Computed values

Within DFT-PBE, tetragonal Ba$_2$MnNiO$_6$ [P4/mmm] (uniaxial [110] strain of +1%) is found to have an electronic DOS in a window of about ±0.2 eV centered on the Fermi energy of 0.956 states/eV per atom, a spin polarization P close to the Fermi level of 2.40 %, a largest local magnetic moment (spin contribution) of 2.408 μB, a strain energy E$_s$ of 0.735 meV per atom and a σ (uniaxial, tension positive) of 1.827 GPa.
VW [I41/amd] (-3% biaxial strain in the (001) plane) was studied in DFT-PBEsol, where its strain along the (001) plane normal equals 3.078 %.
Within GW (G₀W₀@PBE), cubic magnesium silicide is found to have a calculated minimum direct energy gap of 2.399 eV. When it is measured, the smallest direct gap is 2.17 eV (roughly, at 77 K, by reflectivity).
Within DFT (r2SCAN), Na3ScAs2 [Cmmm] (at 8 GPa) is found to have a calculated bandgap energy of 0.00 eV.
monoclinic Sn$_3$PtTe$_8$ [C2/m] was studied in hybrid DFT (HSE06), where its calculated bandgap energy equals 0.00 eV.
Within rev-vdW-DF2, trigonal Mn$_2$Sb$_2$O$_5$ [P-3m1] is found to have a cell volume per atom of 13.7 Å³/atom.
Within MACE-MPA-0 (machine-learned potential), tetragonal HfTiSn$_2$O$_8$ [I-42m] is found to have a frequency of the lowest Γ-point optical mode (negative values denote imaginary frequencies) of -105.1 cm⁻¹.
Within DFT (r2SCAN), rhombohedral CdZn$_6$Se$_3$Te$_4$ [R3m] ((0001) in-plane biaxial strain of +3%) is found to have a calculated bandgap energy of 0.68 eV.
Within PBE+D3(BJ), a 2D sheet of In6TeSSe4 (remark: doubtful) is found to have an E$_{vac}$ − E$_{CBM}$ of 4.12 eV.
Within DFT-PBE, trigonal Si$_6$O [P-31c] is found to have a cell volume per atom of 13.3 Å³/atom.
hexagonal Ni$_2$BiSb [P-6m2] was studied in SevenNet-0 (machine-learned potential), where its bulk modulus equals 104 GPa.
Within DFT-PBEsol, tetragonal Na$_2$NiCl$_4$ [I4$_1$/amd] ((001) in-plane biaxial strain of +4.5%) is found to have an a-axis length of 8.120 Å, a c of 9.875 Å, a D$_{calc}$ of 2.514 g/cm^3, an average nearest-neighbour interatomic distance of 2.393 Å, a smallest first-neighbour distance of nickel of 2.254 Å and a distance from Ni to its farthest first-shell neighbor of 2.254 Å.
cubic perovskite STO (4 GPa) was studied in DFT-PBEsol, where its electron effective mass equals 0.53 m_e. When SrTiO3 (Pm-3m) is measured, the electron mass is 1.5 mₑ (a cyclotron mass, at a low temperature, by quantum oscillations, on electron-doped single crystals).
natisite-type lithium titanium silicate ((001) in-plane biaxial strain of +1.5%) was studied in HSEsol, where its calculated minimum direct energy gap equals 5.425 eV.
Within PBE+D3(BJ), Bi2Te3-type diindium tritelluride [R-3m] ((0001) in-plane biaxial strain of -1.2%) is found to have an electronic DOS in a window of about ±0.2 eV centered on the Fermi energy of 0.282 states/eV per atom, a strain energy E$_s$ of 2.110 meV per atom and an average of the two in-plane principal stresses (tension taken as positive) of -0.971 GPa.
Within PET-MAD-S 1.6+D3(BJ) (machine-learned potential), Ge3SiO8 [C2] (+0.8% biaxial strain in the (010) plane) is found to have a strain energy E$_s$ of 0.243 meV per atom and an average of the two in-plane principal stresses (tension taken as positive) of 0.354 GPa.
AlB2-type vanadium diboride [P6/mmm] was studied in DFT-PBE, where its second-order elastic constant C$_{13}$ equals 125.4 GPa, its second-order elastic constant C$_{33}$ equals 481.3 GPa, its second-order elastic constant C$_{44}$ equals 223.1 GPa, its Poisson's ratio (Voigt–Reuss–Hill average) equals 0.170, its longitudinal wave velocity of the polycrystalline aggregate equals 10.87 km/s and its shear sound speed (polycrystalline) equals 6.858 km/s.
Within vdW-DF-C09, orthorhombic NiAsS (nickel sulfarsenide) [Immm] is found to have a cell volume per atom of 16.2 Å³/atom. As measured, NiAsS (P213) has a volume of 15.34 Å³/atom (diffraction).
Within HSE06@PBE, tetragonal SrCaGaSbO$_6$ [I-4] is found to have a calculated minimum direct energy gap of 3.502 eV.
Within DFT-PBE, tetragonal Hf$_3$CrC$_2$N$_2$ [P4mm] (+1% equibiaxial strain in (001), other strain components zero) is found to have an average nearest-neighbour interatomic distance of 2.174 Å, a smallest first-neighbour distance of carbon of 2.098 Å and a distance from C to its farthest first-shell neighbor of 2.405 Å.
Within DFT-PBEsol, Si3C2Ge [Imm2] is found to have an a-axis length of 3.204 Å, a b of 10.13 Å, a c of 4.817 Å, a D$_{calc}$ of 3.841 g/cm^3, an average nearest-neighbour interatomic distance of 1.984 Å and a smallest first-neighbour distance of carbon of 1.911 Å.
trigonal Y$_2$MgSe$_4$ [P3m1] (1.5 GPa) was studied in DFT-PBEsol, where its a-axis length equals 4.611 Å, its c equals 11.80 Å, its D$_{calc}$ equals 3.961 g/cm^3, its average nearest-neighbour interatomic distance equals 2.596 Å and its average nearest-neighbor distance at the 4-coordinate Mg site equals 2.655 Å.
Within RPBE, orthorhombic TiSi (titanium monosilicide) [Cmmm] ((010) in-plane biaxial strain of +1.5%) (remark: without LO-TO splitting) is found to have a highest phonon wavenumber at q = 0 (without LO–TO splitting) of 331 cm⁻¹.
Pt10HgPbSi2 [Pmmm] (-0.5% biaxial strain in the (100) plane) was studied in DFT (LDA), where its electronic DOS in a window of about ±0.4 eV centered on the Fermi energy equals 0.435 states/eV per atom.
Within DFT-PBE, orthorhombic SrMgHfZrO6 [Pmm2] (remark: doubtful) is found to have a hole effective mass m$_h$* harmonically averaged over directions of 1.876 m_e.
monoclinic As$_2$Sb$_2$Se$_3$Te$_3$ [C2/m] was studied in MACE-MPA-0 (machine-learned potential), where its frequency of the lowest Γ-point optical mode (negative values denote imaginary frequencies) equals -104.7 cm⁻¹.
tetragonal SrFeCO$_2$ [P4/mmm] was studied in r2SCAN+rVV10, where its magnetization M equals 0.37 Bohr magnetons per atom.
Within DFT-PBEsol, BeS2 [Cccm] (+3% biaxial strain in the (001) plane) is found to have a cell volume per atom of 21.4 Å³/atom.
Within optB88-vdW, 2H-tungsten diselenide [P6$_3$/mmc] (1.5 GPa) is found to have a frequency of the lowest Γ-point optical mode (negative values denote imaginary frequencies) of 29.35 cm⁻¹.
monoclinic niobium ditelluride [C2/m] was studied in r2SCAN+D3(BJ), where its a-axis length equals 14.67 Å, its b equals 3.665 Å, its c equals 9.391 Å, its D$_{calc}$ equals 7.324 g/cm^3, its average nearest-neighbour interatomic distance equals 2.741 Å and its lattice angle β of the conventional cell equals 110.3 deg. Experiment gives NbTe2 (C2/m) a = 19.321, b = 3.634, c = 9.308 Å (295 K, powder XRD, on the paper's own axes) and a density of 7.6 g/cm³.
Within hybrid DFT (HSE06), cubic Ba$_2$YPaO$_6$ [Fm-3m] (10 GPa) is found to have a calculated bandgap energy of 5.47 eV.
trigonal InAlN$_2$ [P3m1] (uniaxial [0001] strain of +1.5%) was studied in DFT-PBEsol, where its strain energy E$_s$ equals 2.529 meV per atom and its σ (uniaxial, tension positive) equals 4.304 GPa.